AuMn2 in P6/mmm | PBE | volume 15 Å³/atom [experiment: AuMn2 (I4/mmm): volume 15.76 Å³/atom (diffraction)]
fluorite-type H2Ti | PBE | density 3.83 g/cm³ | energy above competing phases 2 meV/atom | cohesive energy 3.77 eV/atom | states at Fermi level 0.70 per eV per atom [experiment: density 3.75 g/cm³ (fcc); H2Ti (phase not stated): cohesive energy 3.59 eV per atom]
Cu3O4 in P21/c | r2SCAN | formation energy -0.7 eV/atom
Mn2Na14O9 in P-3 | r2SCAN | largest atomic moment 3.92 μB | magnetisation 0.33 T | lead of parallel spins over the best other order 1 meV per magnetic atom